Computed values

[DFT-r2SCAN] In2La2BaS7 (space group Pbam, No. 55): E_form = -1.83 eV atom⁻¹
[HSE06+D3] m-ZrLi2O3: computed energy band gap = 5.55 eV [observed: smallest direct gap = 5.5 eV (powder, UV-vis diffuse reflectance)]
[PBE0] RbYTe2O6 (space group Pnma, No. 62): V/N = 18.9 A^3/atom [observed: volume = 17.90 Å³/atom (298 K, diffraction)]
[DFT-HSE06] Ta4AlC3 (space group P63/mmc): single-crystal elastic constant C33 = 401 GPa, single-crystal elastic constant C44 = 189 GPa, single-crystal elastic constant C66 = 161 GPa
[B3LYP] alpha-SnS (space group Pnma, No. 62): computed energy band gap = 2.55 eV [observed: band gap = 1.05 eV (alpha-SnS, orthorhombic Pnma)]
[DFT-PBE] chalcopyrite GaAgS2 (remark: of the electrons alone, at long wavelengths): optical refractive index = 2.70, optical birefringence = 0.0354 [observed: refractive index = 2.4 (chalcopyrite), size of the birefringence = 0.053 (single crystal, negative uniaxial)]
[r2SCANh] fluorite-type LuH2 (space group Fm-3m, No. 225): Debye temperature = 406 K [observed: Debye temperature = 361 K]
[r2SCANh] K2Mg(CO3)2 (space group R-3m): computed energy band gap = 5.96 eV
[LC-ωPBE] PbAg7P3S12 (space group P21/c, No. 14), on the r2SCAN structure: computed energy band gap = 7.44 eV [observed: PbAg7P3S12 (monoclinic): band gap = 2.09 eV]
[BEEF-vdW] cubic perovskite MnKF3 (space group Pm-3m, No. 221): lattice parameter a = 4.300 Å [observed: a = 4.191 Å (cubic perovskite, 298 K)]
[CAM-B3LYP] La2O2Te (space group I4/mmm), on the r2SCAN structure: computed energy band gap = 5.52 eV
[vdW-DF-cx] In3Ce (space group Pm-3m, No. 221) (remark: in its own antiferromagnetic order): magnetic moment = 0.00 μB/atom
[r2SCAN+D4] Al3Na5F14 (space group P4/mnc, No. 128): lattice parameter a = 6.937 Å, unit-cell parameter c = 10.338 Å [observed: a = 7.02, c = 10.38 Å (K7_5)]
[revPBE] Ag (space group Fm-3m, No. 225): isotropic modulus of rigidity = 24.6 GPa, E_iso = 67.0 GPa, orientation-averaged Poisson's ratio = 0.359, single-crystal elastic constant C11 = 96.9 GPa, single-crystal elastic constant C12 = 70.0 GPa, single-crystal elastic constant C13 = 70.0 GPa [observed: shear modulus = 30.3 GPa (293 K, isotropic aggregate), Young's modulus = 81 GPa, Poisson's ratio = 0.37 (fcc), C11 = 122 GPa (fcc), C12 = 92 GPa (fcc)]
[r2SCAN+rVV10] scheelite-type MoCaO4 (remark: the highest of several in any direction): longitudinal-optical (LO) phonon frequency at the Brillouin zone center = 920 cm^-1
[vdW-DF2] spinel Ge3N4: single-crystal elastic constant C33 = 278 GPa, single-crystal elastic constant C44 = 186 GPa, single-crystal elastic constant C66 = 186 GPa
[r2SCAN+D4] ZnEu2Ge2OS6 (space group P-421m, No. 113): lattice parameter a = 9.330 Å, unit-cell parameter c = 6.120 Å [observed: a = 9.397, c = 6.159 Å (powder XRD)]
[DFT-r2SCAN] NiLaO2 (space group P4/mmm, No. 123): bulk modulus B = 160 GPa
[DFT-r2SCAN] 211 MAX phase AlNb2C: single-crystal elastic constant C33 = 311 GPa, single-crystal elastic constant C44 = 147 GPa, single-crystal elastic constant C66 = 110 GPa
[r2SCANh] Nb2Co4O9 (space group P-3c1, No. 165): spin moment per Co atom = 2.59 μB [observed: ordered moment = 2.52 μB (for Co, the larger of two Co sites' moments, at 5 K, by neutron diffraction, on a powder)]
[HSEsol] HgSb4S8 (space group C2/c): V/N = 23.8 A^3/atom [observed: volume = 24.64 Å³/atom (diffraction)]
[r2SCAN+rVV10] RhGd (space group Pm-3m, No. 221): cohesive energy = 5.83 eV atom⁻¹
[HSE06+D3] perovskite GaNdO3 (remark: the highest of several in any direction): longitudinal-optical (LO) phonon frequency at the Brillouin zone center = 679 cm^-1
[BEEF-vdW] cubic Laves phase Fe2Lu: E_form = -0.14 eV atom⁻¹